First-principles data

Formula  Symmetry  System  experiment  Theory  Remark  Result
Cr3RhN  Pm-3m  (110) surface  -  r2SCAN  -  vacuum work function 3.79 eV
orthorhombic PtSi  Pnma  -  -  LDA  -  net spin moment 0.00 Bohr magnetons per atom
FeAs3O9  Cc  (010) surface  -  r²SCAN+U  -  specific surface energy 1.22 J m⁻²
orthorhombic HgYCsSe3  Cmcm  -  volume 30.65 Å³/atom (153 K, diffraction)  r²SCAN+rVV10  -  volume 30.9 Å³ per atom
monoclinic NbRuO4  C2/m  spin polarisation off  -  r2SCAN  -  volume 11.1 Å³ per atom
triclinic Ta2LaSrO3N3  P1  -  -  HSE06  -  calculated direct gap Eg^dir 2.00 eV; calculated band gap including spin-orbit coupling 1.94 eV
hexagonal Nb3MnSe6  P6322  -  -  r²SCAN+rVV10  -  volume 20.6 Å³ per atom
(001) tetragonal InWTi2 surface  P4/mmm  -  -  r2SCAN  -  F adsorption energy (r2SCAN) -2.271 eV
(114) tetragonal Ag4CuLi3 surface  I4/mmm  -  -  r2SCAN  -  vacuum work function 3.65 eV
brownmillerite In2Sr2O5  -  temperature: 300  volume 15.46 Å³/atom (diffraction)  self-consistent phonons (a learned potential corrected by r²SCAN, on DFT's structure as the potential relaxed it when warm)  -  SCPH lowest static phonon frequency of the superlattice at 300 K with an interatomic potential corrected to the r2SCAN level 48 cm^-1; lowest static phonon frequency among unit-cell-doubling modes at 300 K from SCPH using an r²SCAN-corrected interatomic potential 48 cm^-1; static-limit frequency of the softest q = 0 optical phonon at 300 K from SCPH with a machine-learned force field corrected to r²SCAN 68 cm^-1; SCPH static frequency of the lowest Γ-point optical mode (if polar) at 300 K with an r2SCAN-corrected MLIP 68 cm^-1; anharmonicity measure σ including zero-point motion at 300 K from SCPH with an r2SCAN-corrected potential 0.23; volume at 300 K from SCPH with an r2SCAN-corrected machine-learned potential 15.79 Å³ per atom
orthorhombic SnMg8  Cmcm  -  -  r2SCAN  -  shear modulus 16 GPa; E-modulus 42 GPa
tetragonal Zn8HgMg7Si16As32  I-4  gap: own, wavelength: 589, thickness: 500  -  r²SCAN with independent particles and r²SCANh's gap, at long wavelengths  -  static refractive index in the independent-particle approximation 3.09; IPA birefringence Δn(0) in the static limit 0.018
anticotunnite Li2O  -  -  Li2O (Fm-3m): cohesive energy 4.01 eV per atom (heats of formation); Li2O (fluorite, Fm-3m): density 2.01 g/cm³ (X-ray)  r2SCAN  -  crystallographic density Dx 2.19 g/cm^3; energy relative to competing phases 89 meV per atom; cohesive energy Ec 3.89 eV/atom
tetragonal BiAl23In8P32  P-42m  carriers: holes  -  HSE06 with spin-orbit coupling where it matters, at 300 K  -  HSE06 hole DOS mass 1.64 mₑ
triclinic KSr2Si3O9H  P-1  -  -  r2SCAN  -  crystallographic density Dx 3.37 g/cm^3; energy relative to competing phases 27 meV per atom; cohesive energy Ec 5.79 eV/atom
SrPbO2  P21/m  temperature: 300, mass of: Pb, mass: 87.6  -  Boltzmann equation in the hybrid HSE06+D3, with Pb's mass set to 87.6  -  average κL at 300 K (HSE06 BTE, one element's mass modified) 5.21 W m⁻¹ K⁻¹; largest eigenvalue of the κl tensor at 300 K (Peierls–Boltzmann equation, HSE06, mass of one species rescaled) 8.71 W m⁻¹ K⁻¹; HSE06 Boltzmann-transport lattice thermal conductivity κl along the poorest-conducting direction at 300 K after mass substitution on one element 1.66 W m⁻¹ K⁻¹; lattice thermal conductivity anisotropy ratio κ_max/κ_min at 300 K (BTE, HSE06, one element's mass changed) 5.25; average isotopically pure lattice thermal conductivity at 300 K (BTE, HSE06, atomic mass of one element changed) 5.22 W m⁻¹ K⁻¹; mean relative phonon linewidth at 300 K (BTE, HSE06, one element's mass changed) 2.78 %
orthorhombic Ru8La3B6  Fmmm  -  -  r2SCAN  -  shear modulus 74 GPa; E-modulus 197 GPa
triclinic HfGa15Se40  P1  -  -  r²SCAN+rVV10  the magnetic order is undecided  largest atom-resolved magnetic moment 0.23 Bohr magnetons; saturation magnetic polarisation Js 0.01 T; FM stabilisation energy against the most favourable competing order 0.0 meV per magnetic atom
monoclinic Co2Fe8Si  C2/m  -  -  r2SCAN  -  elongation of the Wulff shape 1.014; flatness of the Wulff construction 1.05; mean surface energy of the equilibrium morphology 2.44 J m⁻²; formation energy of a 5 nm nanoparticle 0.097 eV/atom; equilibrium morphology sphericity 0.96
trigonal Ru5CrCa24O36  P-3  -  -  r2SCAN  -  crystallographic density Dx 4.17 g/cm^3; energy relative to competing phases 23 meV per atom; cohesive energy Ec 5.57 eV/atom; density of states at the Fermi level 0.11 per eV per atom
(001) orthorhombic Pd4Hf3P3 surface  Pnma  -  -  r2SCAN  -  Ead (intact H2S, r2SCAN) -1.06 eV
rhombohedral VSc3O6  R-3  neutral vacant O site, at the O-rich extreme  -  r2SCAN  -  E_form 6.42 eV
telluronevskite (Bi3TeSe2)  P-3m1  -  -  rev-vdW-DF2  -  net spin moment 0.00 Bohr magnetons per atom
trigonal GeAs4Se7  P-3m1  -  -  r²SCAN+rVV10  -  bulk modulus B0 42 GPa